DFT results

compound; symmetry; case; method; remark; result; measured
ScGeSe2I; I-4m2, tetragonal; -0.8% isotropic strain within the (001) plane; PBEsol; -; "unit-cell edge length a 4.181 Å; c lattice constant 16.62 Å; theoretical density 4.600 g cm⁻³; average nearest-neighbor distance ⟨dNN⟩ 2.660 Å; shortest bond length from Se to its first coordination sphere 2.548 Å; longest Se bond length in the first coordination shell 2.699 Å"; -
ordered Ga0.5Al0.5Sb; R3m, rhombohedral; -; PET-MAD-S 1.6+D3(BJ) (machine-learned potential); -; atomic volume 28.8 Å³ per atom; -
ordered Ta0.4Nb0.6As; C2/m, monoclinic; -; LDA; doubtful: it includes the strain energy of another functional's geometry; ΔHf -0.24 eV atom⁻¹; -
SrMn2BiO6; I4mm, tetragonal; AFM, alternating (101) planes; LDA; -; net magnetization 0.09 μB/atom; -
Al3PAs2; I-4m2, tetragonal; -; RPBE; -; "reciprocal of the direction-averaged inverse hole effective mass 0.270 mₑ; GH 42.03 GPa; Young's modulus (Voigt–Reuss–Hill average) 104.7 GPa; elastic constant C11 132.5 GPa; elastic constant C12 24.70 GPa"; -
ZrWSi2; Pmmm; -; r²SCAN; -; "unit-cell edge length a 3.536 Å; unit cell dimension b 3.895 Å; c lattice constant 4.653 Å; theoretical density 8.583 g cm⁻³; average nearest-neighbor distance ⟨dNN⟩ 2.630 Å; shortest bond length from Si to its first coordination sphere 2.630 Å"; -
CaCu2Si2; I4/mmm, tetragonal; at 4 GPa; LDA; -; "unit-cell edge length a 3.923 Å; c lattice constant 9.638 Å; theoretical density 5.002 g cm⁻³; average nearest-neighbor distance ⟨dNN⟩ 2.459 Å; shortest bond length from Ca to its first coordination sphere 3.006 Å; longest Ca bond length in the first coordination shell 3.107 Å"; CaCu2Si2 (I4/mmm) at ambient pressure: a = 4.04, c = 10 Å
FeIr3; Pm-3m, cubic; -; r2SCAN+rVV10; not the ground state; bulk elastic modulus 321 GPa; -